Computed values

| Crystal | Space group | System | Functional | Remark | Result | expt. |
|---|---|---|---|---|---|---|
| CdAlGaTe4 | I-4 | - | PET-OMAD-S (machine-learned potential) | - | volume 31.5 Å³ per atom | - |
| tetragonal Ba2CuO2Te | P4/mmm | neutral Ba vacancy defect, 24-atom supercell, referenced to the pure elements | MACE-MPA-0 (machine-learned potential) | - | formation energy 5.13 eV | - |
| orthorhombic indium oxide In2O3 | Pbcn | (010) surface plane, 11.2 Å thick | PBEsol | - | electron affinity 6.14 eV | In2O3 (Ia-3): electron affinity 4.5 eV |
| tetragonal Li2PbGeS4 | I-42m | neutral Pb vacancy defect, 32-atom supercell, referenced to the pure elements | PET-OMat-S (machine-learned potential) | - | formation energy 3.46 eV | - |
| trigonal silver copper bromide AgCuBr2 | P3m1 | (11-20) surface plane, 6.3 Å thick | LDA | - | electron affinity 4.18 eV | - |
| orthorhombic In3GaP2As2 | Pmm2 | neutral As vacancy defect (next to 4 In), 32-atom supercell, referenced to the pure elements | PBE | doubtful: it includes the strain energy of another functional's geometry | formation energy 1.75 eV | - |
| trigonal In2AlAsSb2 | P3m1 | Pb at the In position (next to 1 As and 3 Sb), biaxially strained by +2% in the ordered crystal's own (0001) plane, 1 out of 8 | r2SCAN | doubtful: it includes the strain energy of another functional's geometry | substitution energy 1.14 eV | - |
| orthorhombic tantalum niobium tungsten sulfide TaNbW2S8 | Pmm2 | - | GFN1-xTB (tight binding) | - | volume 16.8 Å³ per atom | - |
| orthorhombic CuInAl intermetallic | Fmmm | (110) surface plane, 4.4 Å thick | PBE | doubtful: it includes the strain energy of another functional's geometry | surface energy 0.90 J/m² | - |
| HfZrS3Se | P3m1 | neutral Hf vacancy (next to 6 S), 36-atom cell, from the pure elements | LDA | doubtful: it includes the strain energy of another functional's geometry | formation energy 7.49 eV | - |
| SrBi2O6 | P-31m | (11-20) surface, 11.1 Å film | HSE06 | - | ionization potential 8.17 eV | - |
| beta-Si3N4 | - | - | MACE-MPA-0+D3(BJ) (machine-learned potential) | - | formation energy -1.29 eV per atom | formation enthalpy -828 kJ/mol (powder, 298.15 K, fluorine combustion calorimetry) |
| α-PbO | - | two-dimensional crystal, 1 ML | LDA (VWN) | - | calculated band gap 2.59 eV | bulk PbO (tetragonal alpha-PbO (litharge), P4/nmm): band gap 1.8 eV (single crystal, reflectivity) |
| orthorhombic titanium selenide TiSe | Pnma | - | PBEsol | - | volume 16.8 Å³ per atom | volume 17.56 Å³/atom (diffraction) |
| GaAlP2 | P3m1 | - | PBE | - | lattice constant a 3.885 Å; lattice constant c 6.384 Å | - |
| InAlGa2Sb4 | Pmm2 | - | PBE | - | highest zone-centre vibration of the computed cell 305.6 cm⁻¹; energy of mixing from InGa3Sb4 and InAl3Sb4 in the Pmm2 structure 3.006 meV/atom | - |